Simulation summary

crystal, symmetry, system, observed, method, remark, result
In2Sr6NF, I4/mmm, "neutral V(N), under nitrogen-rich conditions", -, r2SCAN, -, defect formation enthalpy ΔH_f 3.26 eV
ScHfN2, I41/amd, (001) surface, -, r2SCAN, -, surface energy per unit area 1.59 J m-2
Ta14W6AsS39, Pm, -, -, r2SCAN+rVV10, -, heat of formation -1.08 eV per atom
Tl3AsO4, P63, -, -, HSEsol, -, volume per atom 21.2 Å^3/atom
CuGe4Te4, P-43m, -, -, r2SCAN, -, theoretical E_gap 0.00 eV
HfLuC2, R-3m, -, -, r2SCAN, -, crystallographic density D_x 11.63 g/cm^3; energy above the convex hull of competing phases 118 meV per atom; cohesive energy per atom 7.16 eV per atom; density of states at the Fermi energy 0.43 per eV per atom
Hf2Nb3CuSi3, Pnma, -, -, r2SCAN, -, modulus of rigidity (G) 98 GPa; modulus of elasticity in tension 249 GPa
GaLa3N, Pm-3m, -, -, r2SCAN, -, modulus of rigidity (G) 45 GPa; modulus of elasticity in tension 110 GPa
Pt2ZnAl2Si, P-4m2, -, -, r2SCAN, -, modulus of rigidity (G) 26 GPa; modulus of elasticity in tension 74 GPa
Ni3Cu3Ge2Si, P-62m, -, -, r2SCAN, -, heat of formation -0.12 eV per atom
ordered Cd0.8Zn0.2O, R3m, (11-23) surface plane, -, r2SCAN, -, surface energy per unit area 1.02 J m-2
Ru2HfAl, Fm-3m, -, -, r2SCAN, -, spin polarization P of the electric current (P < 0 for minority spin) 0.00 %; lowest intraband plasma frequency over all polarization directions 4.77 eV; intraband plasma frequency maximised over crystal directions 4.77 eV; ρ × λ 8.8 10⁻¹⁶ Ω m²; ρ_0λ along the optimal transport axis 8.8 10⁻¹⁶ Ω m²; highest ρλ among the transport axes 8.8 10⁻¹⁶ Ω m²
Pt23IrCo8, P4/mmm, -, -, r2SCAN, -, heat of formation -0.09 eV per atom
cubic MoLiCsO4, -, -, "optical gap 4.2 eV (single crystal, optical absorption edge)", HSE06, -, theoretical E_gap 5.99 eV
AlSi3C3N, P3m1, B on Si's site, -, "the study of a defect (r2SCAN, along one configuration coordinate)", -, width of the acceptor-related luminescence band at room temperature 0.61 eV; Huang-Rhys factor of the defect 15.3
Rb2GeCl4, P21212, -, -, r2SCAN+rVV10, -, crystallographic density D_x 2.84 g/cm^3; energy above the convex hull of competing phases 40 meV per atom; cohesive energy per atom 3.30 eV per atom
Bi2K4S, C2/m, -, -, r2SCAN+rVV10, -, modulus of rigidity (G) 11 GPa; modulus of elasticity in tension 28 GPa
CrBiO3, R3c, -, CrBiO3 (C2/c): band gap 2.7 eV (approximate value), r2SCAN, -, theoretical E_gap 2.29 eV
Mg6VO8, I4/mmm, -, -, r2SCAN+U, -, modulus of rigidity (G) 107 GPa; modulus of elasticity in tension 259 GPa
NiLa2C, Cmcm, -, -, LDA, -, modulus of rigidity (G) 34 GPa; modulus of elasticity in tension 89 GPa
In2Ba3P4, C2/c, -, -, HSEsol, -, theoretical E_g (direct) 1.76 eV; theoretical band gap in the presence of spin-orbit coupling 1.76 eV; crystallographic density D_x 4.82 g/cm^3; energy above the convex hull of competing phases -21 meV per atom
In3LuO6, R32, -, -, HSE06, -, theoretical E_gap 3.05 eV
Mo2Nb9C9, P-1, -, -, r2SCAN, -, B_0 241 GPa
K2Cd3Te4, Pnma, -, -, r2SCAN+rVV10, -, total magnetic moment per atom 0.00 Bohr magnetons per atom
ordered Hg0.25Zn0.75S, I-42m, -, -, r2SCAN+rVV10, -, theoretical E_gap 1.71 eV
BeSi2CN2, Cm, -, -, HSE06, -, volume per atom 8.9 Å^3/atom
ordered Sn0.125Ge0.5Si0.375, P-43m, (110) surface plane, -, r2SCAN, may be polar, surface energy per unit area 1.18 J m-2
Fe6O7, C2, -, -, r2SCAN+U+rVV10, -, theoretical E_gap 0.11 eV
AlBa2NaO4, Pnma, -, -, HSE06, -, volume per atom 17.0 Å^3/atom
ZnPr2O4, P42/ncm, -, -, HSEsol, -, crystallographic density D_x 7.29 g/cm^3; energy above the convex hull of competing phases 64 meV per atom
Ir2Ru2Si3As, P21/c, (100) surface plane, -, r2SCAN, -, E_vac − E_F 5.01 eV
RuNiAc, Imma, -, -, r2SCAN, the magnetic order is undecided, total magnetic moment per atom 0.05 Bohr magnetons per atom